PET-OMAD-S (machine-learned potential) predicts that calcite-type indium orthoborate has an elastic stiffness constant C44 of 67.19 GPa, a Poisson's ratio from the Hill-averaged bulk and shear moduli of 0.301, a v_L (polycrystal) of 6.881 km s⁻¹, a S-wave velocity of the polycrystalline material of 3.673 km s⁻¹ and a Debye temperature derived from elastic moduli of 557.7 K. PET-MAD-S 1.6 (machine-learned potential) gives rhombohedral TiWMoC2 in R3m an elastic stiffness constant C44 of 100.9 GPa, a Poisson's ratio from the Hill-averaged bulk and shear moduli of 0.311, a v_L (polycrystal) of 6.176 km s⁻¹, a S-wave velocity of the polycrystalline material of 3.232 km s⁻¹ and a Debye temperature derived from elastic moduli of 474.9 K. PET-OMAD-S (machine-learned potential) gives tetragonal Ti2RuCu in P4/mmm an elastic stiffness constant C44 of 72.10 GPa, a Poisson's ratio from the Hill-averaged bulk and shear moduli of 0.321, a v_L (polycrystal) of 5.679 km s⁻¹, a S-wave velocity of the polycrystalline material of 2.917 km s⁻¹ and a Debye temperature derived from elastic moduli of 402.8 K. PET-OMat-S (machine-learned potential) gives AlZrC2 in R-3m an elastic stiffness constant C44 of 33.79 GPa, a Poisson's ratio from the Hill-averaged bulk and shear moduli of 0.335, a v_L (polycrystal) of 7.207 km s⁻¹, a S-wave velocity of the polycrystalline material of 3.591 km s⁻¹ and a Debye temperature derived from elastic moduli of 531.3 K. DFT-LDA predicts that L21 ScCu2Ga has an elastic stiffness constant C44 of 74.04 GPa, a Poisson's ratio from the Hill-averaged bulk and shear moduli of 0.338, a v_L (polycrystal) of 5.203 km s⁻¹, a S-wave velocity of the polycrystalline material of 2.573 km s⁻¹ and a Debye temperature derived from elastic moduli of 359.2 K. PET-MAD-S 1.6 (machine-learned potential) predicts that AlB2-type niobium diboride in P6/mmm has an elastic stiffness constant C44 of 195.8 GPa, a Poisson's ratio from the Hill-averaged bulk and shear moduli of 0.180, a v_L (polycrystal) of 7.798 km s⁻¹, a S-wave velocity of the polycrystalline material of 4.873 km s⁻¹ and a Debye temperature derived from elastic moduli of 759.4 K. Experimentally, it has a Debye temperature of 846 K (polycrystal, calorimetric, low-temperature specific heat). MACE-MPA-0 (machine-learned potential) gives tetragonal Ga2AlAs2Sb in I-4m2 an elastic stiffness constant C44 of 42.50 GPa, a Poisson's ratio from the Hill-averaged bulk and shear moduli of 0.287, a hardness (Vickers, empirical estimate) of 4.397 GPa, a v_L (polycrystal) of 4.523 km s⁻¹, a S-wave velocity of the polycrystalline material of 2.472 km s⁻¹ and a Debye temperature derived from elastic moduli of 279.1 K. PET-OMAD-S (machine-learned potential) gives trigonal ScAlGaN3 in P3m1 an elastic stiffness constant C44 of 120.9 GPa, a Poisson's ratio from the Hill-averaged bulk and shear moduli of 0.240, a v_L (polycrystal) of 8.850 km s⁻¹, a S-wave velocity of the polycrystalline material of 5.173 km s⁻¹ and a Debye temperature derived from elastic moduli of 802.7 K. r2SCAN meta-GGA gives cubic elemental silver in Fm-3m an elastic stiffness constant C44 of 45.06 GPa, a Drude plasma energy ħω_p averaged over directions of 9.338 eV, a direction-averaged resistivity scaling figure of merit (ρ_0λ) of 8.497 10⁻¹⁶ Ω m², a Poisson's ratio from the Hill-averaged bulk and shear moduli of 0.370, a v_L (polycrystal) of 3.715 km s⁻¹ and a S-wave velocity of the polycrystalline material of 1.685 km s⁻¹. When Ag (Fm-3m) is measured, the C44 is 46.1 GPa (A1, single crystal, 298 K, adiabatic), the plasma energy is 9.17 eV (Drude fit to measured dielectric function), the Poisson's ratio is 0.36 (polycrystalline average), the longitudinal speed of sound is 3.7 km/s (isotropic material) and the transverse speed of sound is 1600 m/s. PET-OMAD-S (machine-learned potential) predicts that tetragonal ordered In0.75Al0.25As in P-4m2 has an elastic stiffness constant C44 of 34.81 GPa, a Poisson's ratio from the Hill-averaged bulk and shear moduli of 0.296, a hardness (Vickers, empirical estimate) of 3.910 GPa, a v_L (polycrystal) of 4.149 km s⁻¹, a S-wave velocity of the polycrystalline material of 2.232 km s⁻¹ and a Debye temperature derived from elastic moduli of 247.9 K. DFT (PBEsol) predicts that rhombohedral AlBAs2 in R3m (biaxial ε_∥ = -2.25%, (0001) plane) has an elastic stiffness constant C44 of 46.10 GPa, an E(ε) − E(0) of 11.74 meV atom⁻¹, a half-trace of the in-plane stress tensor (compression negative) of -4.681 GPa, a Poisson's ratio from the Hill-averaged bulk and shear moduli of 0.264, a v_L (polycrystal) of 6.302 km s⁻¹ and a S-wave velocity of the polycrystalline material of 3.567 km s⁻¹. PET-OMAD-S (machine-learned potential) gives wurtzite beryllium sulphide an elastic stiffness constant C44 of 53.34 GPa, a Poisson's ratio from the Hill-averaged bulk and shear moduli of 0.219, a v_L (polycrystal) of 8.582 km s⁻¹, a S-wave velocity of the polycrystalline material of 5.148 km s⁻¹ and a Debye temperature derived from elastic moduli of 700.2 K. DFT (PBEsol) predicts that B1 tantalum monocarbide (at p = 4 GPa) has an elastic stiffness constant C44 of 185.0 GPa, a Poisson's ratio from the Hill-averaged bulk and shear moduli of 0.234, a v_L (polycrystal) of 6.764 km s⁻¹, a S-wave velocity of the polycrystalline material of 3.987 km s⁻¹ and a Debye temperature derived from elastic moduli of 594.8 K. When TaC (B1, Fm-3m) at ambient pressure is measured, the C44 is 190 GPa (single crystal, neutron data). When TaC (Fm-3m) at ambient pressure is measured, the Poisson's ratio is 0.24 (298 K). When TaC (NaCl type, Fm-3m) at ambient pressure is measured, the Debye temperature is 459 K (298 K, diffraction, X-ray Debye-Waller factors). PET-OMAD-S (machine-learned potential) predicts that trigonal B3AlP4 in P3m1 has an elastic stiffness constant C44 of 72.80 GPa, a Poisson's ratio from the Hill-averaged bulk and shear moduli of 0.228, a hardness (Vickers, empirical estimate) of 12.83 GPa, a v_L (polycrystal) of 9.207 km s⁻¹, a S-wave velocity of the polycrystalline material of 5.468 km s⁻¹ and a Debye temperature derived from elastic moduli of 759.2 K. PET-OMAD-S (machine-learned potential) gives hcp Y in P63/mmc an elastic stiffness constant C44 of 21.27 GPa, a Poisson's ratio from the Hill-averaged bulk and shear moduli of 0.252, a v_L (polycrystal) of 3.708 km s⁻¹, a S-wave velocity of the polycrystalline material of 2.136 km s⁻¹ and a Debye temperature derived from elastic moduli of 224.0 K. In the lab, it shows a C44 of 24.31 GPa (hcp, single crystal, 300 K), a Poisson's ratio of 0.265 (hcp, production-grade metal), a longitudinal speed of sound of 4280 m/s (α), a transverse speed of sound of 2.52 km/s and a Debye temperature of 256 K (calorimetric). DFT (PBEsol) predicts that hexagonal Ti2Sn in P63/mmc has an elastic stiffness constant C44 of 54.15 GPa, a Poisson's ratio from the Hill-averaged bulk and shear moduli of 0.280, a v_L (polycrystal) of 5.616 km s⁻¹, a S-wave velocity of the polycrystalline material of 3.105 km s⁻¹ and a Debye temperature derived from elastic moduli of 395.2 K. MACE-MPA-0 (machine-learned potential) predicts that ScInN2 in P4/nmm has an elastic stiffness constant C44 of 116.0 GPa, a Poisson's ratio from the Hill-averaged bulk and shear moduli of 0.243, a v_L (polycrystal) of 6.892 km s⁻¹, a S-wave velocity of the polycrystalline material of 4.015 km s⁻¹ and a Debye temperature derived from elastic moduli of 574.7 K. DFT (PBEsol) predicts that hexagonal-diamond germanium has an elastic stiffness constant C44 of 37.61 GPa, a Poisson's ratio from the Hill-averaged bulk and shear moduli of 0.215, a hardness (Vickers, empirical estimate) of 6.962 GPa, a v_L (polycrystal) of 4.897 km s⁻¹, a S-wave velocity of the polycrystalline material of 2.952 km s⁻¹ and a Debye temperature derived from elastic moduli of 342.7 K. In experiments on Ge (Fd-3m), the Poisson's ratio is 0.27 (298 K), the microindentation hardness is 800 kgf/mm² (single crystal), the longitudinal speed of sound is 5400 m/s and the Debye temperature is 360 K (approximate value). In experiments on Ge (cubic, Fd-3m), the transverse speed of sound is 3.2 km/s. SevenNet-0 (machine-learned potential) predicts that tetragonal AlIn2N2P in I-4m2 (remark: doubtful: it relaxed to a cell whose proportions differ from the given one's by over 8%) has an elastic stiffness constant C44 of 4.22 GPa, a Poisson's ratio from the Hill-averaged bulk and shear moduli of 0.428 and a hardness (Vickers, empirical estimate) of 2.207 GPa. DFT (PBEsol) predicts that rock salt strontium monotelluride (at p = 1 GPa) has an elastic stiffness constant C44 of 14.76 GPa, a Poisson's ratio from the Hill-averaged bulk and shear moduli of 0.258, a v_L (polycrystal) of 3.734 km s⁻¹, a S-wave velocity of the polycrystalline material of 2.132 km s⁻¹ and a Debye temperature derived from elastic moduli of 215.6 K. DFT (PBEsol) predicts that tetragonal RhPtAl2 in P4/mmm has an elastic stiffness constant C44 of 99.41 GPa. vdW-DF2 gives face-centered cubic metallic lithium an elastic stiffness constant C44 of 13.49 GPa and a Poisson's ratio from the Hill-averaged bulk and shear moduli of 0.332. Experimentally, Li (bcc, Im-3m) has a Poisson's ratio of 0.36 (298 K). PET-MAD-S 1.6 (machine-learned potential) predicts that rhombohedral TiNbC in R3m has an elastic stiffness constant C44 of 9.85 GPa and a Poisson's ratio from the Hill-averaged bulk and shear moduli of 0.405. Stillinger-Weber (force field) predicts that tetragonal Cd2HgSeTe2 in I-4m2 has an elastic stiffness constant C44 of 24.01 GPa, a Poisson's ratio from the Hill-averaged bulk and shear moduli of 0.305, a v_L (polycrystal) of 3.320 km s⁻¹, a S-wave velocity of the polycrystalline material of 1.757 km s⁻¹ and a Debye temperature derived from elastic moduli of 184.8 K.